formula & symmetry & system & functional & remark & result & observed \\
\hline
melilite-type Ba₂CuGe₂O₇ & - & - & r2SCAN & - & lattice constant a 8.514 Å; lattice constant c 5.419 Å & a = 8.466, c = 5.445 Å (tetragonal, non-centrosymmetric, X-ray diffraction) \\
Cd3ZnS2Te2 & Pm & neutral Zn vacancy, 32-atom cell, from the pure elements & optPBE-vdW & doubtful: it includes the strain energy of another functional's geometry & formation energy 2.38 eV & - \\
orthorhombic LiUFe₄P₄ & Cmmm & - & LDA & - & density of states within about 0.4 eV of the Fermi level 0.918 states/eV per atom & - \\
tetragonal MgPtGa₃ & I4mm & - & HSE06 & - & density of states within about 0.2 eV of the Fermi level 0.286 states/eV per atom & - \\
chalcopyrite CuAlSe₂ & - & - & SCAN & - & formation energy -0.72 eV/atom & - \\
orthorhombic PdNi₃B₂(110) slab & Fmm2 & 5.6 Å film & r2SCAN & - & mean distance to the nearest neighbour 2.043 Å; distance between the film's outermost nuclei 4.584 Å; shortest distance between two atoms 1.964 Å & - \\
Sc₂Au₂Zn₃ & - & (100)-oriented slab, about 9 Å thick (on the ordered crystal's own axes), with Cu for the outermost Au & vdW-DF-C09 & - & work function 3.24 eV & - \\
fergusonite YNbO4 & C2/c & Ga substituting for Nb, 1 in 4 & TPSS & - & net spin moment of the cell 2.015 μB; largest spin moment on one atom 0.580 μB & - \\